According to r2SCAN, LiHg2AlS4 in I-4 has a formation energy of -0.84 eV per atom. According to r2SCAN, Fe4Pt2Rh3 in C2/m, no. 12 has a states at the Fermi level per eV per atom of its element (Fe 3d) of 0.60, a states at the Fermi level per eV per atom of its element (Rh 4d) of 0.49 and a states at the Fermi level per eV per atom of its element (Pt 5d) of 0.27. According to r2SCAN with spin–orbit coupling, rubidium zinc phosphate in P2_1, no. 4 has a valence spin splitting of 0.00 meV and a conduction spin splitting of 0.00 meV. According to r2SCAN, AgTi2Zn in P4/mmm, no. 123 has a bulk modulus of 116 GPa. According to r2SCAN, CrLi4O6Pt in C2, no. 5 has an electron density of states mass of 2.6 m_e, an effective density of conduction states at 300 K of 1e+20 per cm³, a distance to the next conduction band of its spin of 2.56 eV, a distance to the conduction bottom of the other spin of 1.74 eV, a hole mass of 3.9 m_e and a hole density of states mass of 2.5 m_e. According to r2SCAN+rVV10 shifted to the HSE06 gap, Cm2BrCl5 in Pm has a refractive index at 589 nm (along a) of 1.97, a refractive index at 589 nm (perpendicular to the ab plane) of 1.99 and a refractive index at 589 nm (along b) of 2.03. At the r2SCAN level, Bi2O24P6Ti3 in R3, no. 146 shows a shear modulus of 32.8 GPa, a Young's modulus of 83.2 GPa, a Poisson ratio of 0.27, a density of 4.08 g/cm³, a hydrostatic bulk modulus of 59.2 GPa and a universal anisotropy index of 0.44. At the r2SCAN+rVV10 level, UI2Br4 in P-1 shows a formation energy of -1.05 eV per atom. At the r2SCAN+rVV10 level, Bi5Ge2Sr4 in P2/m, no. 10 shows a colour CIELAB (L*) of 77, a colour CIELAB (a*) of -4, a colour CIELAB (b*) of 3 and a colour CIELAB (C*) of 5. At the r2SCAN level, CuIn3Sc3Si2 in P-62m, no. 189 shows a field gradient Vzz (Sc) of 1.06 ×10²¹ V/m², a field gradient's asymmetry (Sc) of 0.62, a quadrupole coupling size (Sc) of 5.65 MHz, a highest NQR line (Sc) of 1.16 MHz, a field gradient Vzz (Cu) of -1.67 ×10²¹ V/m² and a field gradient's asymmetry (Cu) of 0.00. According to r2SCAN, In2Pt3Sb in Cmcm, no. 63 has a unscreened plasma energy of free electrons of 5.56 eV, a least unscreened plasma energy over polarisations of 4.96 eV, a lowest plasmon of 13.36 eV, a plasmonic quality −ε1/ε2 at 633 nm of 0.54, a sunlight absorbed by an opaque piece of 35 % and a daylight through a 10 nm film of 36 %. According to r2SCAN+rVV10 shifted to the HSE06 gap, Cs3Er2NpS6 in C2/m has a refractive index at 589 nm (perpendicular to the ab plane) of 2.24, a refractive index at 589 nm (along b) of 2.53 and a refractive index at 589 nm (along a) of 2.54. According to HSE06, AlO6PtTa in P4_2nm, no. 102 has a calculated band gap of 2.75 eV. At the r2SCAN level, FeOSeYb in P6_3mc, no. 186 shows an electron effective mass of 3.30 electron masses. According to r2SCAN, EuSn3 in Pm-3m, no. 221 has an elastic constant (C11) of 85.1 GPa, an elastic constant (C12) of 34.0 GPa and an elastic constant (C44) of 34.5 GPa. According to r2SCAN, Y2RuGa3 in P63/mmc has a colour CIELAB (L*) of 75, a colour CIELAB (a*) of 1, a colour CIELAB (b*) of 1 and a colour CIELAB (C*) of 2. At the r2SCAN level, F7Li3Mg2 in Cmc2_1, no. 36 shows a mean Bader charge (Li) of 0.92 e, a mean Bader charge (Mg) of 1.79 e and a mean Bader charge (F) of -0.91 e. At the r2SCAN level, Mg2Pd3Au2 in C2/m shows an electrons per atom (filled shells, Pd 4d) of 9.6, a band centre from the Fermi level (filled shells, Pd 4d) of -2.62 eV, an electrons per atom (filled shells, Au 5d) of 9.8 and a band centre from the Fermi level (filled shells, Au 5d) of -4.74 eV. At the r2SCAN level, O4Rb2SnSr in I-4, no. 82 shows an electron density of states mass of 0.44 m_e, an effective density of conduction states at 300 K of 7.3e+18 per cm³, a distance to the next conduction band of 3.45 eV, a hole mass of 8.1 m_e, a hole density of states mass of 17 m_e and an effective density of valence states at 300 K of 1.7e+21 per cm³. At the r2SCAN+rVV10 shifted to the HSE06 gap level, silver aluminium telluride in Pmn2_1, no. 31 shows a refractive index at 589 nm (along a) of 3.07, a refractive index at 589 nm (along b) of 3.50 and a refractive index at 589 nm (along c) of 3.50. At the r2SCAN level, Ni2Ti3V in Pmma, no. 51 shows a mean Bader charge (Ti) of 1.09 e, a mean Bader charge (V) of -0.52 e and a mean Bader charge (Ni) of -1.38 e. At the r2SCAN+rVV10 level, C5H12CuIN2S in P-1, no. 2 shows a volume of 10.9 Å³ per atom. Measurements on it find a volume of 11.63 Å³/atom (293 K, diffraction). At the r2SCAN level, orthorhombic-I HfO2 in Pbca shows an electron density of states mass of 3.6 m_e, an effective density of conduction states at 300 K of 1.7e+20 per cm³, a distance to the next conduction band of 0.05 eV, a hole mass of 3.1 m_e, a hole density of states mass of 5.3 m_e and an effective density of valence states at 300 K of 3e+20 per cm³. According to r2SCAN, FLaO4Te in C2/m, no. 12 has a field gradient Vzz (F) of 2.03 ×10²¹ V/m² and a field gradient's asymmetry (F) of 0.55. According to r2SCAN+rVV10, Br2ClFr3 in P-3m1, no. 164 has a formation energy of -2.03 eV per atom. According to r2SCAN+rVV10, NbPd2Se3 in P2_1/m, no. 11 has an interband ε2 (3 eV) of 13 and an interband ε2 (5 eV) of 6.8. At the r2SCAN level, F6KNa2Tl3 in C2/m, no. 12 shows an electron effective mass of 0.70 electron masses. At the HSE06 level, platinum(II,IV) oxide in Pm-3n, no. 223 shows a calculated band gap of 0.00 eV. According to r2SCAN, AgF6PbRb2 in Fm-3m, no. 225 has a magnetic moment of 0.00 μB per atom. According to r2SCAN+rVV10, C12H15BrN2O2 in P2_1/m, no. 11 has a distance to the next valence band of 0.12 eV. At the r2SCAN level, defect chalcopyrite zinc thiogallate shows an electrons per atom (filled shells, Zn 3d) of 10, a band centre from the valence band top (filled shells, Zn 3d) of -5.98 eV, an electrons per atom (filled shells, Ga 4s) of 1.0, a band centre from the valence band top (filled shells, Ga 4s) of -7.42 eV, an electrons per atom (filled shells, Ga 4p) of 1.7 and an electrons per atom (filled shells, S 3p) of 4.7. At the r2SCAN level, ClCs6Hg2 in P2_1/c, no. 14 shows a sizes of spin moments (with spin-orbit coupling, Hg) of 0.21 μB.